DFT results

crystal; space group; system; experiment; functional; remark; result
GaTe; -; sheet, +2.4% biaxial strain in its plane; -; PBE; -; "average distance from each atom to its closest neighbor 2.607 Å; vertical height h between the lowest and highest atoms 4.939 Å; shortest bond length from Ga to its first coordination sphere 2.481 Å; maximum first-shell bond length around gallium 2.732 Å"
CoPS3; C2; -; CoPS3 (monoclinic layered, C2/m): ordered moment 3.5 μB (single crystal, for Co, 10 K, single-crystal neutron diffraction); r2SCAN+rVV10; "not the ground state; doubtful"; maximum local spin moment 2.265 μB